First-principles data

formula & space group & case & functional & remark & result & experiment \\
\hline
CsAgCl₂ & Pmmm, #47 & - & r²SCAN & - & volumetric mass density 4.16 g cm⁻³; cohesive energy Ec 2.95 eV/atom & - \\
Mn₆ZnBi₆ & P6̄2m, #189 & - & r²SCAN & - & net magnetization 1.86 μB per atom & - \\
YMoSbO6 & P21 & - & PBE & - & V/N 17.6 A^3/atom & - \\
Cs₃CoI₅ & P4̄3m, #215 & - & PBE & - & volumetric mass density 3.43 g cm⁻³; energy above the lowest-energy combination of other phases 29 meV per atom; cohesive energy Ec 2.59 eV/atom & - \\
MgTiSn & P4/nmm & - & r²SCAN & - & volumetric mass density 4.89 g cm⁻³; energy above the lowest-energy combination of other phases 32 meV per atom; cohesive energy Ec 3.50 eV/atom; D(EF) 0.38 per eV per atom & - \\
Sc₄Ir₇Si₆ & Im3̄m, #229 & compare: elements & LDA & - & volume V calculated within the local density approximation (LDA) 14.66 A^3/atom; formation energy in the local density approximation -1.112 eV/atom & - \\
Ba₂MnIF₅ & P2₁/m, #11 & - & r²SCAN & - & V/N 20.3 A^3/atom & - \\
BaCaPb & F4̄3m, #216 & - & HSE06 & - & theoretical E_gap 0.63 eV & - \\
Cs₂K₄AsP & P4/mmm, #123 & - & r2SCAN+rVV10 & - & net magnetization 0.00 μB per atom & - \\
NaCuFe₂S₄ & Cm, #8 & - & r2SCAN+rVV10 & - & V/N 21.3 A^3/atom & - \\
BaSr₄S₅ & R3̄m, #166 & - & r2SCANh & - & theoretical E_gap 3.32 eV & - \\
Rb₂FeO₃ & Ama2, #40 & - & r2SCAN+U & - & formation enthalpy -1.53 eV/atom & - \\
RbLiS₂O₇ & P1, #1 & no spin & r²SCAN & - & volumetric mass density 2.64 g cm⁻³; cohesive energy Ec 4.31 eV/atom & - \\
CeRh₂Hg & Fm3̄m, #225 & - & PBE & - & volumetric mass density 11.98 g cm⁻³; energy above the lowest-energy combination of other phases 40 meV per atom; cohesive energy Ec 4.49 eV/atom; D(EF) 1.04 per eV per atom & - \\
NaTl2MoF6 & Fm-3m & - & r2SCANh & - & theoretical E_gap 2.64 eV & - \\
MgCrSi₂O₆ & C2/c, #15 & - & r2SCAN+U+rVV10 & - & V/N 10.4 A^3/atom & - \\
RbNi₂AsP & P4/nmm, #129 & - & r²SCAN & - & V/N 20.5 A^3/atom & - \\
Lu₃Pt₅Al₆ & Immm, #71 & compare: mixture & PBE against the same mixture & - & energy above the competing phase assemblage with the Perdew-Burke-Ernzerhof functional -3 meV per atom & - \\
BeP₂N₄ & I4̄2d, #122 & - & PBE & - & volumetric mass density 3.47 g cm⁻³; energy above the lowest-energy combination of other phases 127 meV per atom; cohesive energy Ec 5.08 eV/atom & - \\
PbZrO3 & R3c & - & PBE & - & volumetric mass density 7.76 g cm⁻³; energy above the lowest-energy combination of other phases 20 meV per atom; cohesive energy Ec 6.17 eV/atom & PbZrO3 (Pbam): density = 8.3 g/cm³ \\
ReMn₆Ir₆ & I4mm, #107 & - & r²SCAN & - & volumetric mass density 15.39 g cm⁻³; energy above the lowest-energy combination of other phases 34 meV per atom; cohesive energy Ec 5.77 eV/atom; D(EF) 0.47 per eV per atom & - \\
Co₉Ni & R3̄m, #166 & - & r²SCAN & - & theoretical E_gap 0.00 eV & - \\
Tb2Ir2Al & Immm & - & r²SCAN & - & formation enthalpy -1.02 eV/atom & - \\
ScP & F-43m & - & r2SCANh & - & V/N 26.0 A^3/atom & ScP (Fm-3m): volume = 18.74 Å³/atom (diffraction) \\
Cu₂TiO₃ & C2/m, #12 & - & HSE06 & - & theoretical Eg^dir 2.30 eV; volumetric mass density 5.31 g cm⁻³; energy above the lowest-energy combination of other phases 62 meV per atom & - \\
LuMgRh₄Sn₂ & R3̄m, #166 & - & r²SCAN & - & theoretical E_gap 0.00 eV & - \\
LiMnAlAs₂ & P4̄m2, #115 & - & r²SCAN & - & largest atomic magnetic moment 4.19 μ_B; volume magnetization μ0M 0.00 T; lowest energy among non-FM spin configurations, referenced to FM -109.4 meV per magnetic atom & - \\
CrO(OH) & Pnma, #62 & - & HSE06 & - & theoretical Eg^dir 4.72 eV & - \\
Mn4CuGe3O & P6322 & - & r²SCAN & - & V/N 13.8 A^3/atom & - \\
EuMg₂FeH₈ & P3̄m1, #164 & - & r²SCAN & the magnetic order is undecided & largest atomic magnetic moment 6.73 μ_B; volume magnetization μ0M 0.74 T; lowest energy among non-FM spin configurations, referenced to FM 3 meV per magnetic atom & - \\
MgFe₂AsN & Cmcm, #63 & - & r²SCAN & - & net magnetization 0.00 μB per atom & - \\
NbV₃O₄ & P2, #3 & - & r2SCAN+U & the magnetic order is undecided & net magnetization 0.00 μB per atom & - \\